Computed values

| Compound | Space group | Case | measured | Theory | V/N [Å³ per atom] |
|---|---|---|---|---|---|
| CaPb3 | Pm-3m | - | volume = 29.25 Å³/atom (diffraction) | DFT-PBEsol | 28.8 |
| Na2LiY3S6 | C2/m | - | - | PET-OMAD-S (machine-learned potential) | 21.4 |
| CsCl-type YZn | - | - | volume = 22.56 Å³/atom (diffraction) | optB88-vdW | 22.6 |
| RuSe2 | Pa-3 | - | volume = 17.42 Å³/atom (diffraction) | PET-OMAD-S (machine-learned potential) | 17.2 |
| Zr2Ag | I4/mmm | - | volume = 21.08 Å³/atom (diffraction) | DFT-PBEsol | 20.6 |
| ordered CdTe0.5Se0.5 | Cm | - | - | bond-order (force field) | 30.6 |
| 2H-SiC | P63mc | +2% biaxial strain in the (0001) plane | unstrained SiC (P63mc): volume = 10.34 Å³/atom (diffraction) | DFT-PBEsol | 10.7 |
| In | I4/mmm | at 1 GPa | In (I4/mmm) at ambient pressure: volume = 26.14 Å³/atom (diffraction) | PET-OMat-S (machine-learned potential) | 26.8 |
| B4P3N | P-43m | - | - | DFT-PBE | 10.2 |
| alpha-scandium | - | - | volume = 24.97 Å³/atom (diffraction) | DFT-PBE | 24.7 |
| potassium lanthanum sulfide | R-3m | - | volume = 28.79 Å³/atom (300 K, diffraction) | PET-OMat-S (machine-learned potential) | 29.4 |
| gamma-TiCu | P4/nmm | -3.6% (110) biaxial strain | unstrained TiCu (P4/nmm): volume = 14.22 Å³/atom (diffraction) | DFT (r2SCAN) | 13.4 |
| cubic strontium difluoride | - | - | volume = 15.54 Å³/atom (diffraction) | DFT (r2SCAN) | 16.1 |
| rock-salt rubidium chloride | - | - | volume = 35.63 Å³/atom (diffraction) | DFT-PBE | 37.5 |
| LiGaSi | F-43m | - | volume = 18.83 Å³/atom (diffraction) | DFT (LDA) | 16.0 |
| WVC2 | P-3m1 | - | - | DFT-PBEsol | 9.8 |
| delta′-LiAl3 | Pm-3m | - | - | DFT-PBE | 16.3 |
| NbSb2 | C2/m | - | volume = 22.35 Å³/atom (diffraction) | PET-OMAD-S (machine-learned potential) | 22.2 |
| ordered Mg0.25Zn0.75O | Pm-3m | - | - | DFT (LDA) | 9.2 |
| hexagonal molybdenum monophosphide | - | +4.5% (10-10) biaxial strain | unstrained MoP (P-6m2): volume = 14.35 Å³/atom (diffraction) | DFT-PBEsol | 14.9 |
| Au2AgSn | P-6m2 | - | - | MACE-MPA-0 (machine-learned potential) | 22.7 |
| ordered GaAs0.75P0.25 | P-43m | - | - | DFT (LDA) | 21.4 |
| CdSnS2 | P-4m2 | - | - | DFT (r2SCAN) | 29.5 |
| NbZrN2 | P4/nmm | - | - | DFT (r2SCAN) | 11.4 |